Task: estimate the MACE-MPA-0 (machine-learned potential) result for orthorhombic Pb1 Pd4 Si1 (#59).
Answer: lowest zone-center optical phonon frequency (negative if imaginary) -100.2 cm-1

Task: estimate the LDA result for tetragonal Cd1 O2 Sr1 (#123).
Answer: atomic volume 14.9 Å³ per atom

Q: What does PBE0@PBE give for trigonal ordered Ga0.5Al0.5N (#156)?
A: The theoretical bandgap is 4.77 eV.

Q: What does r2SCAN+rVV10 give for orthorhombic Nb3 W2 (#69) (remark: doubtful: it includes the strain energy of another functional's geometry)?
A: The ΔH_f is -0.01 eV/atom.

Task: estimate the WC result for monoclinic ordered Ba0.5Sr0.5TiO3 (#8).
Answer: theoretical bandgap 2.33 eV
In experiments on Ba0.5Sr0.5TiO3 (alloy, Pm-3m), the optical gap is 3.2 eV (film, spin-coated at 8000 rpm on Si, annealed at 850 C, Tauc plot from reflectance).

Q: What does PET-MAD-S 1.6+D3(BJ) (machine-learned potential) give for YGaAlN3 (Cm) (-0.75% uniaxial strain along [001])?
A: The atomic volume is 12.6 Å³ per atom.

Q: What does PBE+D3(BJ) give for monoclinic Ag1 Cl4 Sb1 (#12) ((100) biaxial strain, ε = +3%)?
A: The unit-cell parameter a is 11.48 Å, the b lattice parameter is 4.061 Å, the c-axis length is 7.200 Å, the mass density is 3.731 g/cm³, the ⟨d_NN⟩ is 2.683 Å and the distance from chlorine to the closest atom in its first coordination shell is 2.645 Å.

Q: What does PBE give for orthorhombic ordered Ba0.5Sr0.5HfO3 (#25)?
A: The m_e* is 0.49 m0.

Task: estimate the PBE+D3(BJ) result for monoclinic ordered W0.25Mo0.75Te2 (#6) ((001) biaxial strain, ε = +1.5%).
Answer: N(E) within ~0.4 eV of E_F 0.363 states/eV per atom, E_strain 5.187 meV per atom and mean in-plane normal stress in the tension-positive convention 2.313 GPa

Task: estimate the rev-vdW-DF2 result for hexagonal B1 N2 Sc1 (#189).
Answer: mass density 3.254 g/cm³, ⟨d_NN⟩ 1.633 Å, unit-cell parameter a 5.257 Å, c-axis length 5.360 Å and mean bond length between the Sc site and its 3 nearest neighbours 2.045 Å

Q: What does r2SCAN give for rhombohedral ordered AgTa0.5Nb0.5O3 (#148)?
A: The m_e* is 0.48 m0.

Task: estimate the MACE-MPA-0 (machine-learned potential) result for rhombohedral Bi1 Fe2 O6 Ru1 (#146) (remark: without LO-TO splitting).
Answer: highest-frequency Γ mode without LO–TO splitting 529 cm-1

Task: estimate the r2SCAN result for cubic Ni1 S1 (#225).
Answer: atomic volume 13.0 Å³ per atom
In the lab, Ni1 S1 (R3m) shows a volume of 13.96 Å³/atom (diffraction).

Q: What does PBEsol give for Er (Fm-3m)?
A: The elastic modulus C44 is 24.27 GPa and the maximum local spin moment is 2.337 Bohr magnetons.
As measured, Er (hcp, P63/mmc) has an ordered moment of 9 μB (for Er, neutron diffraction).

Task: estimate the HSE06 result for rhombohedral Rb1 S2 Y1 (#166).
Answer: theoretical bandgap 3.34 eV
In the lab, Rb1 S2 Y1 (R-3m) shows a band gap of 4.04 eV (doped, band edge in photoluminescence excitation).

Task: estimate the LDA result for monoclinic Co1 Ge4 Ni1 Pd2 (#6).
Answer: unit-cell parameter a 5.503 Å, b lattice parameter 3.397 Å, c-axis length 5.998 Å, mass density 9.196 g/cm³, ⟨d_NN⟩ 2.371 Å and conventional unit cell angle β 90.15 deg